Relaxed structures from a DFT study of interstitial Fe in Pb2ZrTiO6 (R3m)

They can include metastable forms and reference structures, such as a clean host or a free molecule. Learned potentials proposed many of the starting structures, and made any amorphous part.

A periodic cell (FeO36Pb12Ti6Zr6, charge +6, net moment 2 μB), relaxed in HSE06 with forces of up to 0.19 eV/Å left:
61
Lattice="5.7339 -6.621 -4.7477 -2.867 8.2762 -4.7477 5.7339 6.621 4.7477" pbc="T T T"
O 2.931 0.279 -7.624
O 4.096 2.809 -7.596
Fe 1.325 4.105 -6.401
Ti 2.864 1.52 -6.188
O 1.42 5.616 -5.43
O 4.356 5.611 -5.352
O 7.231 5.8 -5.356
O 5.54 -1.658 -5.276
O 2.536 3.316 -5.313
O 4.295 0.949 -5.242
Pb 3.017 -1.645 -4.853
Pb 5.806 3.347 -4.781
Zr 2.848 4.935 -3.861
Zr 5.711 0.017 -3.845
Zr 8.52 5.159 -3.843
O 7.094 -1.137 -2.852
O 4.271 3.919 -2.902
O 7.022 4.174 -2.862
O 2.893 6.679 -2.867
O 4.163 9.048 -2.95
O 4.074 -0.779 -2.827
O 5.809 1.718 -2.817
O 1.209 4.223 -2.826
O 1.5 9.02 -2.732
Pb 6.521 -3.236 -2.616
Pb 8.581 1.823 -2.561
O 7.066 9.223 -2.635
Pb 3.029 1.792 -2.544
Pb 0.136 6.519 -2.458
Pb 5.644 6.71 -2.43
Ti 8.799 -1.591 -1.538
Ti 2.788 -1.526 -1.541
Ti 5.76 3.35 -1.512
Ti 2.822 8.231 -1.522
Ti 0.022 3.353 -1.435
O 4.323 2.413 -0.592
O 10.062 2.383 -0.57
O 5.553 4.97 -0.574
O 4.397 7.539 -0.585
O 8.476 -0.074 -0.537
O 1.391 2.517 -0.526
O 7.173 2.596 -0.543
O 1.518 7.335 -0.511
O 7.275 7.265 -0.52
O 2.985 9.855 -0.454
O 4.399 12.205 -0.498
O 2.739 -0.101 -0.408
Pb 3.002 5.009 -0.154
Pb 5.873 -0.108 -0.124
Pb 0.149 0.316 -0.125
Pb 5.198 9.877 0.179
Zr 8.497 1.597 0.684
Zr 3.078 1.609 0.818
Zr 5.778 6.575 0.849
O 2.948 3.407 1.834
O 5.677 8.431 1.772
O 4.135 5.838 1.87
O 8.748 3.245 2.005
O 7.122 5.563 2.011
O 4.2 10.678 1.958
Pb 5.861 3.25 2.329

A periodic cell (FeO36Pb12Ti6Zr6, charge +3, net moment 5 μB), relaxed in HSE06 with forces of up to 0.14 eV/Å left:
61
Lattice="5.7339 -6.621 -4.7477 -2.867 8.2762 -4.7477 5.7339 6.621 4.7477" pbc="T T T"
O 4.223 2.401 -7.607
Fe 1.365 4.087 -6.449
Ti 2.972 1.561 -6.267
O 4.255 0.809 -5.257
O 2.736 3.283 -5.335
O 1.365 5.695 -5.344
O 7.148 5.717 -5.335
O 4.339 5.782 -5.313
O 5.644 -1.718 -5.205
Pb 3.102 -1.633 -4.824
Pb 5.784 3.475 -4.836
Zr 5.786 0.095 -3.882
Zr 2.868 4.947 -3.909
Zr 8.582 5.063 -3.874
O 4.195 -0.839 -2.871
O 4.291 4.01 -2.897
O 7.019 4.135 -2.89
O 2.742 6.673 -2.895
O 4.187 8.98 -2.919
Pb 6.321 -2.961 -2.834
O 7.211 -0.918 -2.848
O 5.65 1.763 -2.831
O 1.297 4.084 -2.801
O 8.491 6.761 -2.841
O 1.501 9.024 -2.826
O 7.147 9.146 -2.82
Pb 8.773 1.732 -2.531
Pb 3.114 1.78 -2.536
Pb 0.243 6.661 -2.503
Pb 5.814 6.724 -2.427
Ti 8.706 -1.623 -1.5
Ti 2.819 -1.548 -1.514
Ti 0.07 3.338 -1.453
Ti 5.773 3.335 -1.537
Ti 2.891 8.319 -1.508
O 8.61 -0.035 -0.573
O 4.252 2.511 -0.581
O 7.098 2.514 -0.557
O 9.98 2.465 -0.596
O 5.599 4.968 -0.583
O 1.436 7.433 -0.573
O 7.182 7.39 -0.557
O 4.27 12.446 -0.551
O 2.862 -0.039 -0.513
O 4.279 7.454 -0.547
O 2.928 9.9 -0.529
O 1.311 2.445 -0.442
Pb 3.13 5.05 -0.181
Pb 5.773 -0.088 -0.066
Pb 0.099 0.177 -0.047
Pb 5.437 9.786 0.187
Zr 8.49 1.618 0.693
Zr 5.839 6.569 0.849
Zr 2.958 1.625 0.856
O 8.629 3.28 1.946
O 2.804 3.389 1.866
O 7.226 5.622 1.917
O 4.238 5.697 1.865
O 5.604 8.328 1.883
O 4.278 10.657 1.895
Pb 5.85 3.381 2.31

A periodic cell (FeO36Pb12Ti6Zr6, charge +1, net moment 3 μB), relaxed in HSE06 with forces of up to 0.12 eV/Å left:
61
Lattice="5.7339 -6.621 -4.7477 -2.867 8.2762 -4.7477 5.7339 6.621 4.7477" pbc="T T T"
O 4.276 2.364 -7.614
Fe 1.458 3.977 -6.361
Ti 2.808 1.63 -6.316
O 4.325 0.719 -5.28
O 4.368 5.809 -5.271
O 7.157 5.75 -5.333
O 5.643 -1.768 -5.156
O 2.87 3.326 -5.199
O 1.395 5.857 -5.223
Pb 3.06 -1.516 -4.822
Pb 5.552 3.515 -4.824
Pb 2.962 8.184 -4.799
Zr 5.753 0.125 -3.89
Zr 8.525 4.985 -3.874
Zr 2.751 4.972 -3.848
Pb 6.221 -2.95 -2.912
O 4.199 -0.84 -2.859
O 4.297 4.07 -2.874
O 7.005 4.114 -2.854
O 8.682 6.664 -2.867
O 4.234 9.013 -2.914
O 7.18 8.974 -2.925
O 7.183 -0.929 -2.847
O 5.61 1.769 -2.803
O 2.922 6.721 -2.828
O 1.523 9.036 -2.824
O 1.34 4.062 -2.716
Pb 8.768 1.639 -2.475
Pb 3.071 1.788 -2.511
Pb -0.202 6.727 -2.479
Pb 5.648 6.731 -2.435
Ti 2.888 -1.597 -1.468
Ti 8.663 -1.64 -1.482
Ti 0.051 3.323 -1.467
Ti 5.784 3.342 -1.512
Ti 2.791 8.255 -1.526
O 8.556 -0.003 -0.612
O 9.978 2.436 -0.608
O 4.217 2.536 -0.575
O 5.577 4.961 -0.552
O 4.291 12.435 -0.552
O 2.833 -0.002 -0.545
O 7.088 2.518 -0.524
O 1.468 7.437 -0.532
O 7.167 7.352 -0.544
O 4.307 7.485 -0.54
O 2.98 9.909 -0.549
O 1.297 2.435 -0.424
Pb 0.11 0.087 -0.052
Pb 3.105 5.031 -0.148
Pb 5.326 9.733 0.087
Zr 8.558 1.652 0.762
Zr 2.953 1.632 0.852
Zr 5.824 6.562 0.875
O 2.778 3.398 1.87
O 7.228 5.606 1.904
O 4.197 5.742 1.86
O 5.613 8.321 1.893
O 4.312 10.672 1.896
O 8.686 3.273 2.016
Pb 5.915 3.349 2.332

A periodic cell (FeO36Pb12Ti6Zr6, net moment 2 μB), relaxed in HSE06 with forces of up to 0.17 eV/Å left:
61
Lattice="5.7339 -6.621 -4.7477 -2.867 8.2762 -4.7477 5.7339 6.621 4.7477" pbc="T T T"
O 4.316 2.306 -7.576
Fe 1.512 4.027 -6.367
Ti 2.804 1.624 -6.306
O 7.183 5.752 -5.355
O 4.327 0.726 -5.253
O 2.894 3.335 -5.195
O 4.429 5.823 -5.169
O 1.405 5.876 -5.212
O 5.638 -1.747 -4.998
Pb 3.133 -1.513 -4.827
Pb 5.524 3.532 -4.849
Pb 2.945 8.15 -4.813
Zr 5.79 0.104 -3.893
Zr 8.514 5.003 -3.883
Zr 2.751 4.959 -3.832
Pb 6.18 -2.999 -3.137
O 4.312 4.074 -2.866
O 7.004 4.105 -2.863
O 4.243 8.992 -2.904
O 7.204 9.009 -2.934
O 7.185 -0.925 -2.776
O 4.154 -0.764 -2.826
O 5.588 1.763 -2.78
O 8.68 6.643 -2.834
O 2.938 6.711 -2.819
O 1.519 8.986 -2.836
O 1.378 4.083 -2.702
Pb 8.785 1.603 -2.481
Pb 3.118 1.715 -2.518
Pb 5.614 6.717 -2.467
Pb -0.232 6.804 -2.509
Ti -0.001 3.309 -1.582
Ti 8.607 -1.652 -1.474
Ti 2.882 -1.594 -1.466
Ti 5.795 3.329 -1.534
Ti 2.781 8.265 -1.542
O 8.576 -0.004 -0.595
O 9.944 2.41 -0.604
O 4.22 2.538 -0.558
O 5.564 4.961 -0.573
O 4.303 7.472 -0.561
O 2.966 9.908 -0.584
O 4.306 12.414 -0.554
O 2.836 -0.006 -0.529
O 7.078 2.516 -0.516
O 1.477 7.442 -0.507
O 7.164 7.368 -0.538
O 1.299 2.417 -0.262
Pb 3.13 5.032 -0.175
Pb 0.097 0.205 -0.075
Pb 5.295 9.718 0.017
Zr 2.949 1.66 0.846
Zr 8.542 1.66 0.766
Zr 5.832 6.55 0.853
O 4.2 5.732 1.837
O 4.283 10.642 1.837
O 2.796 3.382 1.93
O 7.206 5.606 1.926
O 5.595 8.296 1.856
O 8.723 3.295 2.007
Pb 5.848 3.416 2.343

A periodic cell (FeO36Pb12Ti6Zr6, charge +3, net moment 3 μB), relaxed in DD-RSH-CAM with forces of up to 0.18 eV/Å left:
61
Lattice="5.7339 -6.621 -4.7477 -2.867 8.2762 -4.7477 5.7339 6.621 4.7477" pbc="T T T"
O 4.216 2.407 -7.619
Fe 1.375 4.101 -6.449
Ti 2.959 1.58 -6.262
O 2.715 3.297 -5.359
O 1.36 5.601 -5.405
O 4.243 0.826 -5.258
O 7.148 5.718 -5.342
O 4.35 5.791 -5.32
O 5.647 -1.72 -5.221
Pb 3.137 -1.627 -4.816
Pb 5.801 3.479 -4.819
Pb 2.92 8.197 -4.784
Zr 5.789 0.103 -3.87
Zr 2.864 4.927 -3.917
Zr 8.579 5.078 -3.855
Pb 6.333 -2.968 -2.886
O 7.227 -0.911 -2.855
O 4.206 -0.843 -2.877
O 4.286 3.996 -2.911
O 7.01 4.152 -2.887
O 2.717 6.666 -2.929
O 8.47 6.789 -2.853
O 4.182 8.974 -2.92
O 5.664 1.771 -2.832
O 1.293 4.087 -2.8
O 1.509 9.028 -2.832
O 7.142 9.244 -2.752
Pb 8.792 1.716 -2.49
Pb 3.117 1.784 -2.51
Pb 0.249 6.631 -2.476
Pb 5.809 6.695 -2.394
Ti 2.804 -1.57 -1.533
Ti 8.684 -1.62 -1.483
Ti 0.076 3.332 -1.478
Ti 5.779 3.331 -1.53
Ti 2.874 8.32 -1.511
O 8.624 -0.029 -0.563
O 4.262 2.498 -0.589
O 7.104 2.524 -0.551
O 9.984 2.464 -0.597
O 5.596 4.971 -0.592
O 1.43 7.427 -0.588
O 4.266 7.445 -0.557
O 7.168 7.392 -0.566
O 4.262 12.445 -0.557
O 2.873 -0.073 -0.511
O 1.32 2.434 -0.467
O 2.911 9.892 -0.534
Pb 3.139 5.062 -0.15
Pb 0.124 0.183 -0.047
Pb 5.402 9.774 0.154
Zr 8.485 1.635 0.709
Zr 2.96 1.617 0.859
Zr 5.846 6.574 0.862
O 2.82 3.385 1.857
O 7.237 5.619 1.918
O 4.248 5.698 1.861
O 5.602 8.327 1.885
O 4.273 10.669 1.896
O 8.657 3.273 1.963
Pb 5.804 3.397 2.342

A periodic cell (FeO36Pb12Ti6Zr6, charge +3, net moment 5 μB), relaxed in DD-RSH-CAM with forces of up to 0.11 eV/Å left:
61
Lattice="5.7339 -6.621 -4.7477 -2.867 8.2762 -4.7477 5.7339 6.621 4.7477" pbc="T T T"
O 4.22 2.401 -7.607
Fe 1.374 4.094 -6.446
Ti 2.973 1.56 -6.261
O 1.359 5.684 -5.351
O 4.256 0.802 -5.265
O 2.732 3.281 -5.345
O 7.15 5.722 -5.341
O 4.349 5.788 -5.326
O 5.647 -1.728 -5.209
Pb 3.123 -1.642 -4.798
Pb 5.785 3.48 -4.817
Pb 2.899 8.181 -4.793
Zr 5.779 0.1 -3.88
Zr 2.863 4.94 -3.906
Zr 8.578 5.071 -3.868
Pb 6.338 -2.956 -2.855
O 7.211 -0.931 -2.863
O 4.2 -0.838 -2.872
O 4.288 4.009 -2.901
O 7.013 4.144 -2.893
O 2.737 6.668 -2.905
O 4.178 8.976 -2.928
O 5.65 1.772 -2.842
O 1.294 4.083 -2.796
O 8.498 6.763 -2.838
O 1.504 9.022 -2.834
O 7.139 9.162 -2.816
Pb 8.778 1.724 -2.512
Pb 3.112 1.789 -2.515
Pb 0.249 6.641 -2.483
Pb 5.823 6.721 -2.404
Ti 8.697 -1.62 -1.491
Ti 2.813 -1.55 -1.511
Ti 0.07 3.333 -1.459
Ti 5.776 3.333 -1.534
Ti 2.885 8.32 -1.512
O 8.607 -0.027 -0.591
O 4.258 2.506 -0.587
O 7.102 2.511 -0.574
O 9.975 2.463 -0.61
O 5.606 4.968 -0.584
O 1.435 7.431 -0.583
O 7.184 7.384 -0.562
O 4.28 7.458 -0.558
O 4.264 12.451 -0.557
O 2.859 -0.04 -0.515
O 2.935 9.895 -0.54
O 1.306 2.447 -0.446
Pb 3.148 5.064 -0.162
Pb 0.097 0.189 -0.019
Pb 5.407 9.776 0.191
Zr 8.48 1.617 0.692
Zr 2.954 1.616 0.857
Zr 5.848 6.568 0.859
O 8.641 3.273 1.948
O 2.795 3.391 1.855
O 7.236 5.636 1.927
O 4.244 5.695 1.859
O 5.603 8.335 1.868
O 4.281 10.66 1.878
Pb 5.838 3.394 2.333

A periodic cell (FeO36Pb12Ti6Zr6, charge +1, net moment 3 μB), relaxed in DD-RSH-CAM with forces of up to 0.16 eV/Å left:
61
Lattice="5.7339 -6.621 -4.7477 -2.867 8.2762 -4.7477 5.7339 6.621 4.7477" pbc="T T T"
O 4.291 2.36 -7.626
Fe 1.427 4.069 -6.365
Ti 2.829 1.601 -6.301
O 4.355 0.689 -5.277
O 4.381 5.82 -5.285
O 7.161 5.751 -5.346
O 5.639 -1.778 -5.163
O 2.836 3.373 -5.211
O 1.367 5.861 -5.223
Pb 3.073 -1.543 -4.782
Pb 5.529 3.509 -4.798
Pb 2.976 8.172 -4.777
Zr 5.756 0.122 -3.877
Zr 8.511 4.976 -3.875
Zr 2.743 4.963 -3.83
Pb 6.275 -2.962 -2.916
O 7.196 -0.94 -2.865
O 4.293 4.073 -2.878
O 6.995 4.12 -2.86
O 8.681 6.658 -2.891
O 4.229 9.012 -2.929
O 7.173 9.043 -2.906
O 4.193 -0.826 -2.85
O 5.61 1.783 -2.825
O 2.92 6.724 -2.835
O 1.531 9.025 -2.83
O 1.333 4.071 -2.707
Pb 8.761 1.644 -2.459
Pb 3.065 1.784 -2.485
Pb -0.177 6.678 -2.444
Pb 5.658 6.73 -2.402
Ti 2.867 -1.579 -1.466
Ti 8.666 -1.645 -1.482
Ti 0.049 3.316 -1.471
Ti 5.779 3.337 -1.516
Ti 2.79 8.253 -1.529
O 2.824 0.013 -0.552
O 8.568 -0.004 -0.62
O 9.971 2.438 -0.624
O 4.231 2.523 -0.591
O 7.092 2.502 -0.561
O 5.575 4.955 -0.555
O 4.307 7.487 -0.551
O 2.987 9.898 -0.559
O 4.285 12.437 -0.57
O 7.16 7.325 -0.538
O 1.471 7.43 -0.543
O 1.295 2.448 -0.424
Pb 3.116 5.031 -0.121
Pb 0.106 0.087 -0.003
Pb 5.31 9.713 0.095
Zr 8.548 1.648 0.75
Zr 2.965 1.618 0.858
Zr 5.832 6.562 0.887
O 2.787 3.394 1.855
O 7.233 5.627 1.912
O 4.2 5.736 1.857
O 5.613 8.331 1.881
O 4.308 10.666 1.875
O 8.661 3.293 1.985
Pb 5.922 3.357 2.346

A periodic cell (FeO36Pb12Ti6Zr6, net moment 2 μB), relaxed in DD-RSH-CAM with forces of up to 0.17 eV/Å left:
61
Lattice="5.7339 -6.621 -4.7477 -2.867 8.2762 -4.7477 5.7339 6.621 4.7477" pbc="T T T"
O 4.338 2.282 -7.585
Fe 1.49 4.105 -6.385
Ti 2.831 1.603 -6.295
O 7.17 5.732 -5.369
O 4.342 0.687 -5.249
O 2.863 3.371 -5.211
O 4.44 5.835 -5.171
O 1.386 5.867 -5.211
O 5.648 -1.753 -4.997
Pb 3.162 -1.542 -4.783
Pb 5.504 3.569 -4.842
Pb 2.929 8.121 -4.793
Zr 5.794 0.114 -3.886
Zr 8.5 4.992 -3.883
Zr 2.741 4.953 -3.811
Pb 6.207 -2.987 -3.149
O 4.304 4.064 -2.871
O 6.993 4.106 -2.869
O 8.674 6.637 -2.853
O 4.252 8.969 -2.917
O 7.201 9.062 -2.919
O 7.202 -0.935 -2.797
O 4.171 -0.783 -2.821
O 5.582 1.761 -2.777
O 2.898 6.717 -2.829
O 1.536 9.009 -2.834
O 1.388 4.058 -2.698
Pb 8.783 1.591 -2.462
Pb 3.135 1.746 -2.494
Pb -0.238 6.786 -2.495
Pb 5.65 6.761 -2.431
Ti -0.003 3.3 -1.585
Ti 2.774 8.255 -1.555
Ti 8.604 -1.657 -1.484
Ti 2.861 -1.57 -1.459
Ti 5.792 3.334 -1.538
O 8.595 -0.006 -0.612
O 9.936 2.411 -0.615
O 4.226 2.541 -0.567
O 5.569 4.951 -0.57
O 7.144 7.356 -0.553
O 4.291 7.453 -0.57
O 2.987 9.896 -0.587
O 4.296 12.431 -0.566
O 2.861 -0.001 -0.52
O 7.077 2.504 -0.539
O 1.482 7.447 -0.513
O 1.298 2.397 -0.256
Pb 3.143 5.063 -0.168
Pb 0.077 0.209 -0.026
Pb 5.278 9.697 0.023
Zr 2.958 1.667 0.85
Zr 8.52 1.662 0.751
Zr 5.852 6.54 0.863
O 4.213 5.715 1.828
O 5.569 8.29 1.829
O 4.287 10.658 1.819
O 2.789 3.381 1.924
O 7.232 5.635 1.932
O 8.69 3.302 1.981
Pb 5.852 3.402 2.376
